- TiNbSi$_4$(110) surface in F222, orthorhombic, 8.3 Å film: PBEsol γ$_{surf}$ 2.64 J/m^2
- CsGeBr2Cl in Cm, (010) surface, 4.0 Å film: PBE calculated energy band gap 3.40 eV
- beta-Si3N4 in P63/m, O substituting for N (site 2 of 2), 6.25% O: PBEsol lattice constant a 7.602 angstrom, length of lattice vector c 2.974 angstrom, mean dopant–neighbour distance over the 3 closest atoms 1.809 angstrom, volume change per atom 0.683 %
- Al$_2$NP in R3m, rhombohedral, substitutional Ge impurity at the P site (Ge$_\text{P}$), 7.69% Ge: PBE lattice constant a 3.448 angstrom, length of lattice vector c 17.71 angstrom, mean dopant–neighbour distance over the 4 closest atoms 2.384 angstrom, volume change per atom -0.571 %
- HfTiS$_4$ in Cmmm, orthorhombic, substitutional Zr impurity at the Hf site (Zr$_\text{Hf}$), 1 in 4: WC (remark: doubtful: it includes the strain energy of another functional's geometry) substitution energy 0.02 eV
- Ba$_3$GaN$_3$, film, in (0001) orientation,, about 8 Å thick (on the ordered crystal's own axes), with In for the outermost Ga: HSE06 calculated energy band gap 1.42 eV
- Bi$_2$Sb$_2$SeTe$_5$ in P2/m, monoclinic, atomically thin sheet, 2 layers: PBE+D3(BJ) electron affinity χ 4.47 eV
- TaMoS$_3$Se in P3m1, trigonal, neutral Mo-on-Ta antisite (Mo$_\text{Ta}$), 24-atom cell: PBEsol mean density of states in a window of roughly ±0.4 eV centred on E$_F$ 0.301 states/eV per atom
- zinc metastannate (ZnSnO$_3$) in P2/c, monoclinic, substitutional Al impurity at the Sn site (Al$_\text{Sn}$), 12.5% Al: PBE (remark: doubtful: the moment doesn't fit the electron count, so bands are partly filled on this k-mesh) calculated HOMO-LUMO energy gap ΔE$_{HL}$ 0.000 eV
- β1-NiZn in P4/mmm, tetragonal: LDA cell volume per atom 11.0 A^3/atom [lab value: volume 12.19 Å³/atom (diffraction)]
- LiAgTa$_2$Te$_6$ in C2/m, monoclinic: PET-OMAD-S (machine-learned potential) lowest q = 0 optical phonon frequency ν$_{opt}$ (minus sign if imaginary) 16.95 1/cm
- Na2SeO4 in Fddd, neutral Na interstitial, 28-atom cell: PBE+D3(BJ) (remark: doubtful) calculated widest DOS gap near the Fermi level E$_F$ 1.378 eV
- GaAl$_2$B$_5$N$_8$ in Pm, monoclinic: PBEsol orientationally averaged electronic relative permittivity ε$_r$,∞ 4.993, long-wavelength index of refraction (isotropic average) 2.234
- TaTiSi$_2$ in Cmmm, orthorhombic: PBE lattice constant a 3.574 angstrom, lattice parameter b 4.574 angstrom, length of lattice vector c 7.540 angstrom, D$_{calc}$ 7.679 g/cm³, average nearest-neighbour interatomic distance 2.581 angstrom, min. internuclear distance 2.564 angstrom
- NiCuSb$_2$ in P$\bar{3}$m1, trigonal: r2SCAN cell volume per atom 18.3 A^3/atom [lab value: volume 18.26 Å³/atom (diffraction)]
- silver(II) oxide (AgO) in I4$_1$/a, tetragonal: LAK calculated direct band gap 0.439 eV